DFT results

Crystal	Space group	Case	Theory	Arithmetic mean of the Voigt and Reuss shear moduli [GPa]	Isotropic Young's modulus in the Voigt–Reuss–Hill (VRH) scheme [GPa]	Elastic constant C11 [GPa]	Elastic constant C12 [GPa]	Elastic constant C13 [GPa]	experiment
Ga2O3	No. 167	using the Al2O3 cell parameters	r²SCAN	136.3	366.9	611.8	340.3	291.0	Ga2O3 (R-3c): Young's modulus 283.4 GPa (film, (0001) face, nanoindentation); unstrained Ga2O3 (C2/m): shear modulus 79.9 GPa (single crystal, resonant ultrasound spectroscopy)